DFT results

With GFN1-xTB (tight binding), we obtain for InGaAl₂P₄ [P-42m] (+2.4% [001] uniaxial strain) (remark: without LO-TO splitting) a highest optical phonon frequency at Γ of 364 1/cm.
With HSE06 hybrid DFT, we obtain for NaPSe₃ [C2/m] a theoretical VBM–CBM gap of 2.14 eV.
With DFT (PBEsol), we obtain for Al3AsSb2 [P3m1] an atomic volume of 27.0 Å³/atom.
With HSE06 hybrid DFT, we obtain for Ca3SeC3 [P-6m2] an atomic volume of 19.1 Å³/atom.
With r2SCAN meta-GGA, we obtain for Ir2In3 [P-3m1] a c-axis resistivity scaling figure of merit (ρ_0λ) of 17.18 10⁻¹⁶ Ω m².
Calculations on boron monoselenide (BSe) [R-3m] with PBEsol0 yield a theoretical VBM–CBM gap of 3.45 eV.
Calculations on TaZr3Ti2N6 [P-3m1] with r2SCAN+SOC yield an enthalpy of formation of -1.76 eV/atom.
With OFR2, we obtain for Y₂ZrScP₂ [Immm] (ε_biax = +1.6% in the (001) plane) an atomic volume of 20.9 Å³/atom.
Calculations on NaLi₂MoF₆ [R-3] with TASK (remark: doubtful) yield an electron effective mass of 7.47 m₀.
Calculations on ordered Ge₀.₃Si₀.₇ [R3m] (ε_biax = +1.5% in the (0001) plane) with HSE06 hybrid DFT yield a lowest zone-center optical phonon frequency (negative if imaginary) of 66.68 1/cm.
With DFT (PBEsol), we obtain for Pt₃Zn₂Sb [P-3m1] (in the unit cell of Rh₃Zn₂Sb) a c-axis resistivity scaling figure of merit (ρ_0λ) of 8.374 10⁻¹⁶ Ω m².
With r2SCAN meta-GGA, we obtain for V4FeCo5Al2 [I4/mmm] an enthalpy of formation of -0.28 eV/atom.
Calculations on kesterite AgCuZnSnSe₄ with HSE06 hybrid DFT yield a theoretical VBM–CBM gap of 0.86 eV. Experimentally, AgCuZnSnSe4 (alloy, I-4) has a band gap of 1.12 eV (film).
Calculations on Ba₃AsBr₃ [Pm-3m] with optB88-vdW yield an enthalpy of formation of -2.27 eV/atom.
Calculations on CaHfAu₂ [P4/mmm] with DFT-LDA yield an average DOS within approximately ±0.2 eV of the Fermi level of 0.815 states/eV per atom and a mean Fermi velocity ⟨v_F⟩ of 3.693 10⁵ m/s.
With DFT (PBEsol), we obtain for Ca₂In₂I₅Cl [Amm2] an atomic volume of 35.7 Å³/atom.
Calculations on cinnabar-type mercury monoxide (+1.6% [0001] uniaxial strain) with r2SCAN+D3(BJ) yield an atomic volume of 16.4 Å³/atom. In experiments on unstrained HgO (Imm2), the volume is 16.13 Å³/atom (diffraction).
With DFT-LDA, we obtain for ordered Ge₀.₄Sn₀.₆ [R3m] an atomic volume of 28.4 Å³/atom.
Calculations on CsScSe₂ [C2/c] with DFT (PBEsol) yield an atomic volume of 37.4 Å³/atom.
With HSEsol, we obtain for BePbSb₂ [I-42d] (ε_biax = -1% in the (100) plane) a theoretical VBM–CBM gap of 0.00 eV.
Calculations on Ni₂CuGa [P4/mmm] (in the unit cell of Pt₂CuGa) with r2SCAN+rVV10 yield an average DOS within approximately ±0.2 eV of the Fermi level of 0.372 states/eV per atom and a maximum local spin moment of 0.000 μ_B.
Calculations on Cu₂CdSiS₄ [Pmn2₁] (at p = 7.5 GPa) with HSE06 hybrid DFT yield a theoretical lowest direct bandgap of 2.643 eV. When Cu2CdSiS4 (orthorhombic, Pmn21) at ambient pressure is measured, the band gap is 2.45 eV.
With DFT-LDA, we obtain for Ca₃PI₃ [Pmm2] an enthalpy of formation of -1.60 eV/atom.
Calculations on HfTi₂Te₆ [P-31m] with r2SCAN+rVV10 yield an average DOS within approximately ±0.2 eV of the Fermi level of 0.400 states/eV per atom.